Within HSE06, GeSc2S2Te2 (space group Imm2) is found to have a calculated lowest direct bandgap of 1.683 eV. Within rev-vdW-DF2, Pb2ZnF6 (space group Immm) is found to have a formation energy per atom of -2.4 eV atom⁻¹. Within TPSS, Pb2ScTaS6 (space group C2/m) (uniaxial strain ε = +1% along [100]) (remark: doubtful) is found to have a conduction-band effective mass of 0.45 m0. Within HSE06+D3(BJ)-ATM, Ca2In2O5 (space group Ima2) is found to have a calculated lowest direct bandgap of 2.259 eV. ordered TlBr0.5I0.5 (space group P4/mmm) was studied in PET-OMAD-S (machine-learned potential), where its formation energy per atom equals -0.8 eV atom⁻¹. A nanosheet of ScTeCl (uniaxially strained by +2% along a shortest lattice vector) was studied in r2SCAN+rVV10, where its calculated band-gap energy equals 2.3 eV. Ba2ZrTiO6 (space group P4/mmm) was studied in PBE, where its C33 equals 286.6 GPa and its C44 equals 97.91 GPa. InSb was studied in LDA, where its theoretical Vickers hardness (Hv, empirical model) equals 3.285 GPa, its isotropic aggregate VP equals 3.594 km/s, its vt (polycrystal) equals 1.932 km/s and its elastic-constant Debye temperature TD equals 198.8 K. When it is measured, the Knoop hardness is 223 kgf/mm² (zincblende, 300 K), the longitudinal speed of sound is 3.4 km/s, the transverse speed of sound is 1.91 km/s (293 K) and the Debye temperature is 202 K. V2Nb3Ta2C7 (space group R3m) (uniaxial strain ε = -2% along [0001]) was studied in PET-OMat-S (machine-learned potential), where its mean atomic volume equals 11 Å^3/atom. Within PBEsol, delta′-NbN (space group P63/mmc) is found to have a lowest ω_opt(Γ) (< 0 if imaginary) of 208.2 1/cm. Within HSE06, Al3PAs2 (space group I-4m2) is found to have a calculated lowest direct bandgap of 2.556 eV. Within SevenNet-l3i5 (machine-learned potential), AlCu (space group P-6m2) ((0001) plane strained biaxially by +1.6%) is found to have a mean atomic volume of 14 Å^3/atom. In experiments on unstrained AlCu (C2/m), the volume is 14.03 Å³/atom (diffraction). Ni3Cu (space group I4/mmm) (uniaxial strain ε = +3% along [110]) was studied in SevenNet-l3i5 (machine-learned potential), where its strain energy equals 5.572 meV/atom and its uniaxial stress (tension positive) equals 5.097 GPa. Cs2ZnBr4 (space group Pnma) (+1.5% uniaxial deformation along [010], cell otherwise fixed) was studied in HSE06@PBE, where its calculated lowest direct bandgap equals 5.103 eV. Mn3InN (space group Pm-3m) was studied in PBEsol, where its mean atomic volume equals 11 Å^3/atom. Within PBEsol, LiAgCl2 (space group R-3m) (uniaxial strain ε = -0.8% along [1-100]) is found to have a calculated lowest direct bandgap of 2.893 eV. Within PBEsol, Ba2ZrSnO6 (space group Fm-3m) (at 6 gigapascals) is found to have a lowest ω_opt(Γ) (< 0 if imaginary) of 48.96 1/cm. Within r2SCAN, LaYNb2O8 (space group P2) (+0.75% biaxial strain in the (100) plane) is found to have a cell length a of 5.168 Å, a unit-cell parameter b of 5.617 Å, a unit cell dimension c of 5.451 Å, a density of 5.714 g/cm³, an average nearest-neighbor distance of 1.983 Å and a distance from niobium to the closest atom in its first coordination shell of 1.852 Å. CaPbSn2O6 (space group P4/mmm) was studied in r2SCAN, where its mean atomic volume equals 13 Å^3/atom. Within LDA, Sn2GeC (space group P-4m2) is found to have a DOS within ~0.2 eV of EF of 0.130 states/eV per atom. Within PBEsol, InAlO3 (space group Imma) is found to have a density of 6.326 g/cm³, an average nearest-neighbor distance of 1.938 Å, a cell length a of 5.253 Å, a unit-cell parameter b of 7.502 Å, a unit cell dimension c of 5.057 Å and a mean bond length between the In site and its 12 nearest neighbours of 2.628 Å. Within WC, H2TaNbO6 (space group R-3) is found to have a reciprocal of the direction-averaged inverse hole effective mass of 0.760 m0. Within PBE, NaAgSe (space group P4/nmm) ((001) in-plane biaxial strain of +1.5%, no out-of-plane cell relaxation) (remark: doubtful: the pseudopotential, basis or grid may have caused an error) is found to have a lowest ω_opt(Γ) (< 0 if imaginary) of 53.04 1/cm. Within r2SCAN+rVV10, MoNb2CN2 (space group P3m1) is found to have a DOS within ~0.2 eV of EF of 0.481 states/eV per atom. SrTi2B2O7 (space group R32) (+3% uniaxial strain along [11-20], other dimensions held) was studied in PBEsol, where its magnetization M equals 0.2 μ_B/atom. Bi2InN3 (space group P-3m1) was studied in r2SCAN (remark: without LO-TO splitting), where its top zone-centre optical mode equals 444 1/cm. BaSrSbCl (space group P4/mmm) (at the lattice parameters of BaSrAsCl) was studied in PBEsol, where its DOS within ~0.2 eV of EF equals 0.134 states/eV per atom, its modulus of rigidity (Hill average) equals 20.89 GPa, its Hill-averaged Young's modulus equals 54.90 GPa, its C11 equals 73.83 GPa, its C12 equals 54.81 GPa and its C13 equals 10.48 GPa. Within LDA, HfZr6CN6 (space group Cm) ((100) plane strained biaxially by -0.75%) is found to have a cell length a of 10.21 Å, a unit-cell parameter b of 4.499 Å, a unit cell dimension c of 7.126 Å, a density of 8.429 g/cm³, an average nearest-neighbor distance of 2.242 Å and a distance from hafnium to the closest atom in its first coordination shell of 2.220 Å. HgCdSe2 (space group P3m1) was studied in PET-OMAD-S (machine-learned potential), where its incompressibility equals 51 GPa. Within PBE, SrMnBi2 (space group I-4m2) is found to have a maximum site-projected spin moment of 3.787 μ_B. Measurements on SrMnBi2 (I4/mmm) find an ordered moment of 3.75 μB (for Mn, at 10 K, by neutron diffraction, on a single crystal). Within PBEsol, ordered Pd2Ge0.75Si0.25 (space group P-6m2) is found to have a mean atomic volume of 14 Å^3/atom. Within r2SCAN+D3(BJ), CdTe ((001) plane strained biaxially by +1.5%) is found to have a mean atomic volume of 35 Å^3/atom. Experiment gives unstrained CdTe (F-43m) a volume of 34.01 Å³/atom (diffraction).